Formula & Symmetry & System & experiment & Functional & Remark & Result \\
\hline
Mo2Ta2C3 & C2/m & - & - & r²SCAN & - & average distance from the Mo site to its 4 nearest neighbors 2.143 Å \\
B1 strontium sulfide & - & +1.6% uniaxial strain along [111] & - & PET-OMAD-S (machine-learned potential) & - & energy relative to the unstrained structure 1.286 meV atom⁻¹; tension-positive uniaxial stress 1.006 GPa \\
CsAgMgTe2 & I-4m2 & - & - & B3LYP & - & calculated E_g (direct) 2.918 eV \\
Ca3AlO & Pm-3m & +1% uniaxial strain along [110] & - & AM05 & doubtful: the k-mesh, or the interpolation on it, may be too coarse & energy relative to the unstrained structure 0.577 meV atom⁻¹; tension-positive uniaxial stress 0.862 GPa \\
Zr3Sc3Ru2Pd4 & I4/mmm & - & - & GGA-PBEsol & - & lowest zone-centre optic mode frequency (negative when imaginary) 72.39 cm-1 \\
phosphorus mononitride & C2/m & - & - & PET-OMat-S+D3(BJ) (machine-learned potential) & - & mean atomic volume 19.8 Å³/atom \\
K2YBiTe4 & P2/m & - & - & GGA-PBEsol & - & isotropic aggregate V_S 1.791 km/s; elastic Debye temperature θ_D 180.7 K \\
Mo4CuPt3 & Amm2 & - & - & GGA-PBEsol & - & intrinsic resistivity at 300 K 30.2 uOhm cm \\
beryllium sulfide & P6_3/mmc & - & BeS (F-43m): band gap = 5.5 eV & HSE03 & - & calculated energy gap 2.04 eV \\
Ti5MoAl2C4 & P-3m1 & - & - & HSE & - & E_form -0.80 eV per atom \\
TlGaCl3F3 & P1 & - & - & rev-vdW-DF2 & doubtful: it includes the strain energy of another functional's geometry & E_form -1.57 eV per atom \\
A15 Nb3Si & - & +2% biaxial strain in the (001) plane & unstrained Nb3Si (Pm-3m): volume = 18.79 Å³/atom (diffraction) & PET-OMAD-S (machine-learned potential) & - & mean atomic volume 16.6 Å³/atom \\
MgHfIrRh & F-43m & - & - & r²SCAN & - & lowest zone-centre optic mode frequency (negative when imaginary) 156.4 cm-1; λ 0.044; electron mean free path λ (300 K) 59.90 nm \\
Hf4AlC2Se & P-6m2 & - & - & r²SCAN & - & e-ph resistivity at 300 K (I ∥ ab) 13.92 uOhm cm; ρ_c (phonon-limited, 300 K) 35.23 uOhm cm; λ 0.155; electron mean free path λ (300 K) 19.18 nm \\
LaSeO3H & P2_1/m & on the lattice of LaSeO3F & - & SevenNet-l3i5+D3(BJ) (machine-learned potential) & - & lowest zone-centre optic mode frequency (negative when imaginary) 30.89 cm-1 \\
Sr2RuGa & R3m & +1.5% biaxial strain in the (0001) plane & - & PBEsol+DMFT & - & maximum long-time d-shell magnetic moment in the paramagnetic phase 0.107 Bohr magnetons; max. d-shell μ_inst 1.387 Bohr magnetons; mass enhancement m*/m 1.097 \\
SnPtS2SeTe & P1 & - & - & r²SCAN+D3(BJ) & - & maximum phonon frequency at Γ (simulation cell) 303.9 cm-1; E_mix (ref. Pt2S2SeTe and Sn2S2SeTe, both Pm) -8.342 meV atom⁻¹ \\
I4BrCl & P1 & - & - & r²SCAN+D3(BJ) & - & reciprocal of the direction-averaged inverse hole effective mass 2.268 m0; maximum phonon frequency at Γ (simulation cell) 302.7 cm-1; E_mix (ref. I2Br and I2Cl, both P1) 1.378 meV atom⁻¹ \\
SrAu4Ag & F-43m & - & - & GGA-PBEsol & without LO-TO splitting & highest-frequency Γ mode without LO–TO splitting 208 cm-1 \\
HfZnNiAl & P63mc & - & - & GGA-PBEsol & - & bulk modulus K 143 GPa \\
OsPd5 & Cmmm & - & - & r²SCAN+rVV10 & - & mean atomic volume 14.5 Å³/atom \\
Co3Si2 & R-3m & - & - & MACE-MPA-0 (machine-learned potential) & without LO-TO splitting & highest-frequency Γ mode without LO–TO splitting 417 cm-1 \\
In2AlAsSb2 & P3m1 & - & - & GGA-PBEsol & - & mean atomic volume 30.5 Å³/atom \\
Mg2PbSiPAs3 & P1 & - & - & HSE & - & crystallographic density D_x 4.401 g/cm3; mean NN distance 2.414 Å; cell parameter a 5.950 Å; unit cell dimension b 5.988 Å; lattice parameter c 7.076 Å; average distance from the Si site to its 4 nearest neighbors 2.332 Å \\
MgZrIrNi & F-43m & - & - & PET-OMat-S (machine-learned potential) & - & bulk modulus K 148 GPa \\
Ta2MoAlN2 & P4/nmm & - & - & GGA-PBEsol & - & DOS near E_F (about ±0.4 eV) 0.313 states/eV per atom; G_Hill 150.8 GPa; VRH Young's modulus 376.7 GPa; elastic stiffness constant C11 488.6 GPa; elastic stiffness constant C12 219.6 GPa; elastic stiffness constant C13 153.0 GPa \\
alpha-GeTe & R3m & -0.5% uniaxial strain along [1-100] & - & GGA-PBEsol & - & energy relative to the unstrained structure 0.160 meV atom⁻¹; tension-positive uniaxial stress -0.390 GPa \\
Bi3SbP4S4 & P1 & - & - & rVV10 & - & reciprocal of the direction-averaged inverse hole effective mass 0.344 m0; G_Hill 12.04 GPa; VRH Young's modulus 30.57 GPa; maximum phonon frequency at Γ (simulation cell) 426.3 cm-1; Poisson's ratio ν_H in the Hill approximation 0.270 \\
tantalum tetratelluride & P4/mcc & +2.25% shear strain between [110] and [001] & - & r²SCAN & - & mean NN distance 2.885 Å; min. Ta–1NN distance 2.885 Å; first-shell Ta bond distance (max.) 2.897 Å \\
Sr4SeTe3 & Cmmm & - & - & HSE & - & crystallographic density D_x 4.707 g/cm3; mean NN distance 3.262 Å; cell parameter a 9.331 Å; unit cell dimension b 13.19 Å; lattice parameter c 4.659 Å; average distance from the Sr site to its 6 nearest neighbors 3.297 Å \\
SrAg2Al & R3m & - & - & GGA-PBEsol & - & (ρλ)_avg over directions 12.33 10⁻¹⁶ Ω m²; in-plane ρ_0 × λ (⊥ c) 9.051 10⁻¹⁶ Ω m²; ρ × λ parallel to the c axis 44.61 10⁻¹⁶ Ω m²; Poisson's ratio ν_H in the Hill approximation 0.356; speed of sound (longitudinal, polycrystalline) 3.396 km/s; isotropic aggregate V_S 1.604 km/s \\
Fe2Al3 & P-3m1 & - & - & HSE & not the ground state & mean atomic volume 15.2 Å³/atom \\